We ran r2SCAN+rVV10 on zinc blende Al0.67Sc0.33N with Ca on 8.33% of the cation sites and Hf on 8.33% of the cation sites (stress-free, one quasi-random Al24Sc16Hf4Ca4N48 cell) (remark: not checked against measurements) and found that its a-axis length is 4.648 Å.
When rock salt AlN with Ca on 2.08% of the cation sites and O on 2.08% of the anion sites (stress-free, one quasi-random Al47CaN47O cell) is calculated with DFT (LDA) (remark: not checked against measurements), the a-axis length is 4.030 Å.
In the lab, Sn5Cu6 (C2/c) shows a = 11.022, b = 7.282, c = 9.827 Å (on the paper's own axes). We ran DFT-PBEsol on Sn5Cu6 (space group #15) (η′-phase structure, axes b < c < a, β = 98°) and found that its unit cell dimension a is 10.933 Å, its b-axis length is 7.248 Å, its c-axis lattice parameter is 9.746 Å and its lattice angle β is 98.52 degrees.
When rock salt AlN with C on 2.08% of the anion sites and O on 2.08% of the anion sites (no external stress, supercell composition Al48CN46O) is calculated with r2SCAN+rVV10 (remark: not checked against measurements), the a-axis length is 4.039 Å.